Simulation summary

With DFT-HSE06, we obtain for In5 N3 P2 (space group R3m) a computed band-gap energy of 0.00 eV.
With DFT (LDA), we obtain for L21 TaCo$_{2}$Al an average DOS within approximately ±0.4 eV of the Fermi level of 0.790 states/eV per atom and a maximum site-projected spin moment of 0.702 Bohr magnetons. When it is measured, the ordered moment is 0.75 μB (for Co).